DFT results

GeSi6C (P3m1), +0.5% biaxial strain in the (0001) plane | r²SCAN | lowest q = 0 optical phonon frequency ν_opt (minus sign if imaginary) 73.34 cm⁻¹
c-zirconium(IV) nitride | PET-OMat-S (machine-learned potential) | lowest q = 0 optical phonon frequency ν_opt (minus sign if imaginary) 120.2 cm⁻¹
SbO2At (Cmcm), +2% equibiaxial strain in (001), other strain components zero | r2SCAN+D3(BJ) (remark: without LO-TO splitting) | top zone-centre optical mode 680 cm⁻¹
manganese aluminum (Pm-3m), +2% equibiaxial strain in (111), other strain components zero | GGA-PBEsol | magnetic moment 0.94 μB/atom
In2AlN3 (P3m1), ε_[0001] = -1%, uniaxial | AM05 | mean atomic volume 13.7 Å^3/atom
Au3Cu (I4/mmm) | r2SCAN+SOC | mean atomic volume 16.0 Å^3/atom; vs measured: Au3Cu (Pm-3m): volume 17.07 Å³/atom (diffraction)
CaMn2Si2N (I4/mmm) | r²SCAN (remark: not the ground state; without LO-TO splitting) | top zone-centre optical mode 982 cm⁻¹
lead metatantalate (P4/mmm) | MACE-MPA-0 (machine-learned potential) | lowest q = 0 optical phonon frequency ν_opt (minus sign if imaginary) -60.51 cm⁻¹
Sr2Rh3Zn (R-3m), at the lattice parameters of La2Rh3Zn | AM05+SOC | density of states N(E) averaged over approximately E_F ± 0.2 eV 0.778 states/eV per atom
LiLa2AuO2Se2 (P-4m2) | DFT-LDA | hole conductivity effective mass (directional harmonic mean) 0.442 m₀ | shear modulus (VRH average) 36.34 GPa | Hill Young's modulus E_H 94.99 GPa | elastic stiffness constant C11 159.0 GPa | elastic stiffness constant C12 55.76 GPa
BiSbV2O8 (P2), +1.5% biaxial strain parallel to (100) | DFT-LDA | elastic strain energy 2.053 meV/atom | half-trace of the in-plane stress tensor (compression negative) 1.528 GPa
MgScNS (P4/mmm) | MACE-MPA-0 (machine-learned potential) | mean atomic volume 14.3 Å^3/atom
SiGe (P63/mmc) | GGA-PBEsol | mean atomic volume 17.6 Å^3/atom
TiAg2 (P6/mmm) | r²SCAN | mean atomic volume 17.0 Å^3/atom
calcium oxide, ε_[110] = +3%, uniaxial | r²SCAN | crystallographic density D_x 3.293 g/cm^3 | ⟨d_NN⟩ 2.390 angstrom | shortest Ca nearest-neighbour distance 2.390 angstrom | longest Ca bond length in the first coordination shell 2.433 angstrom | ⟨ε_⊥⟩ -0.639 %; vs measured: unstrained CaO (Fm-3m): density 3.3 g/cm³ (298 K)
Si3C2Ge (Imm2) | MS1 | calculated band gap 0.00 eV
BaCaCu2P2 (P-3m1) | PET-MAD-S 1.6 (machine-learned potential) | mean atomic volume 20.7 Å^3/atom
Rb4AuBr3 (Cmmm) | GGA-PBEsol | B_0 13 GPa
La2YO3 (P-3m1) | rSCAN | density of states N(E) averaged over approximately E_F ± 0.2 eV 0.461 states/eV per atom
Hf3TiCN3 (Pmmm) | GGA-PBEsol | θ_D from elastic constants 590.4 K
Ba2PtAu (Amm2), at p = 6 GPa | optB88-vdW | density of states N(E) averaged over approximately E_F ± 0.2 eV 0.513 states/eV per atom | ⟨v_F⟩ 5.620 10⁵ m/s
AgAl4 (R-3m), +2% uniaxial strain along [11-20] | EAM (force field) | mean atomic volume 16.7 Å^3/atom
Mo2RuCu (Cmmm) | HSE | calculated band gap 0.00 eV
TaBSe (R-3m) | HSE06+D3(BJ) | mean atomic volume 14.1 Å^3/atom